formula  space group  system  functional  remark  result  experiment
CdMg3Sn2O8  Imm2  -  MACE-MPA-0 (machine-learned potential)  -  GH 55.39 GPa; E_VRH 145.2 GPa  -
W3Mo2  C2/m  -  PBE  -  shortest center-to-vertex distance in the Mo coordination polyhedron 2.749 Å; longest Mo–neighbour distance in the first coordination sphere 2.752 Å  -
SiTe2  -  sheet  revPBE  doubtful  work function φ 4.48 eV  -
CsAg3O2  P-3m1  biaxial ε∥ = +0.8%, (0001) plane  HSE06@PBE  -  calculated energy band gap 2.55 eV  -
PtPdSi2  Pmc21  biaxial ε∥ = -3%, (001) plane  PBE  -  longest Pt–neighbour distance in the first coordination sphere 3.005 Å; out-of-plane strain normal to (001) 3.507 %  -
Al2ScN3  P3m1  uniaxial [1-100] strain of +4.5%, laterally clamped  AM05  -  electron effective mass 0.83 m_0  -
Sr3AsBi  Pm-3m  under 3 GPa  PBE  -  mean atomic volume 37.3 Å³ per atom  -
ordered PdSi0.5Ge0.5  P21  uniaxial strain ε = -1% along [010]  r2SCAN  doubtful: it relaxed to a cell whose proportions differ from the given one's by over 8%  DOS near EF (about ±0.2 eV) 0.261 states/eV per atom; strain energy per atom 0.846 meV atom⁻¹; longitudinal stress in uniaxial tension (+) or compression (−) -1.735 GPa  -
ScGa2AlO6  R3  -  SevenNet-l3i5 (machine-learned potential)  -  mean atomic volume 10.2 Å³ per atom  -
HfSiO4  P2  -  SevenNet-l3i5 (machine-learned potential)  -  mean atomic volume 18.7 Å³ per atom  HfSiO4 (I41/amd): volume = 10.73 Å³/atom (diffraction)
Cu2GeSe3  Cm  -  PW91  doubtful: it includes the strain energy of another functional's geometry  enthalpy of formation -0.20 eV/atom  Cu2GeSe3 (Cc): formation enthalpy = -170 kJ/mol (at 298 K, by electromotive force measurements)
Hf2TiVSi4  Pmm2  -  MACE-MPA-0 (machine-learned potential)  without LO-TO splitting  ω_max(Γ) 368 1/cm  -
beta-Ga2O3  C2/m  -  PBE+D4  doubtful: it includes the strain energy of another functional's geometry  enthalpy of formation -1.92 eV/atom  formation enthalpy = -260.3 kcal/mol (β, 298 K)
MgMnS2  C2/m  -  PET-OMat-S (machine-learned potential)  -  enthalpy of formation -0.95 eV/atom  -
1T-HfS2  -  -  PBE+D3(BJ)  -  softest optical mode frequency at q = 0 (negative if unstable) 152.6 1/cm  -
Pb2TiMnO6  P4/mmm  -  WC  -  mean atomic volume 11.7 Å³ per atom  -
ordered WS1.5Se0.5  P-6m2  P-6m2 site ordering, fraction of unlike pairs = 20%  GFN1-xTB (tight binding)  doubtful: it relaxed to a cell whose proportions differ from the given one's by over 8%  configurational energy relative to the ordered P-3m1 structure containing 20% unlike pairs 0.847 meV atom⁻¹  -
Ba2H3NO6  P-62m  -  PBEsol  -  electron effective mass 3.35 m_0  -
WVSe4  Cmmm  -  MACE-MPA-0 (machine-learned potential)  -  enthalpy of formation -0.33 eV/atom  -
As2Se3  -  2D slab, uniaxial strain εyy = +1.2%, y in-plane and ⊥ shortest lattice vector  PBE  -  transverse in-plane strain ε_trans -0.168 %  -
W2MoS6  -  2D slab, uniaxial strain εyy = +2.4%, y in-plane and ⊥ shortest lattice vector  PBEsol  -  electron affinity (EA) 4.11 eV  -
Hg2AsF  P-6m2  biaxial ε∥ = -1.5%, (0001) plane  PET-OMat-S (machine-learned potential)  -  mean atomic volume 24.1 Å³ per atom  -
spinel NiCr2O4  Fd-3m  uniaxial strain ε = -0.75% along [001]  MACE-MPA-0 (machine-learned potential)  -  mean atomic volume 10.7 Å³ per atom  unstrained NiCr2O4 (Fd-3m): volume = 10.24 Å³/atom (302 K, diffraction)
Bi3SbTe6  -  2D slab, in-plane εxx = εyy = +2.4%  r2SCAN  doubtful  electron affinity (EA) 4.60 eV  -